Computed values

When the −1%-strained HO–Si(NH)–O–Si–NH2 dimer surface is calculated with VASP (PBE, half hole), the N 1s core-level shift is -0.01 eV and the 2p core-level shift (CLS) of the left silicon atom is 1.87 eV. We ran DFT (PBEsol) on LuPdAu2 [P4/mmm] and found that its crystal density is 15.72 g/cm^3 and its total DOS at the Fermi energy is 0.53 per eV per atom. We ran VASP (PBEsol with hybrid band edges) on GaSe doped to 10^18.35 cm⁻³ with phosphorus and grown at 550 °C with the anion chemical potential a fraction 1 of the way from the anion-poor to the anion-rich limit and found that its log₁₀(p/cm⁻³) is 16.12, its log10(compensating charge concentration [cm^-3]) is 16.9 and its dopant chemical potential relative to saturation is 0.590 eV. When TmN (Fm-3m) is measured, the volume is 13.90 Å³/atom (diffraction). We ran r2SCAN meta-GGA on rock-salt thulium nitride and found that its volume is 13.7 Å³ per atom. When InP, doped with 10^19.25 cm⁻³ Mg, grown at 1000 °C with anion share 0.65 is calculated with VASP (PBEsol with hybrid band edges), the log₁₀(p/cm⁻³) is 18.35, the log10 dopant solubility [cm^-3] is 19.32 and the dopant chemical potential relative to saturation is -0.0129 eV. We ran HSE06 hybrid DFT on Ag3RhCl6 [R-3] and found that its calculated minimum direct energy gap is 2.72 eV. When WS2, doped with 10^16.1 cm⁻³ Ta, grown at 600 °C with anion share 1 and 10^−4 bar of hydrogen, annealed at 600 °C is calculated with our DFT code (r2SCAN) (remark: hydrogen from H2 or its compound with the anion, whichever gives it the lower chemical potential), the log₁₀(p/cm⁻³) is 16.04, the log10 dopant solubility [cm^-3] is 20.06 and the dopant chemical potential relative to saturation is -1.20 eV. We ran vdW-DF-cx on AgTi2S4 [P3m1] and found that its calculated energy gap is 0.00 eV.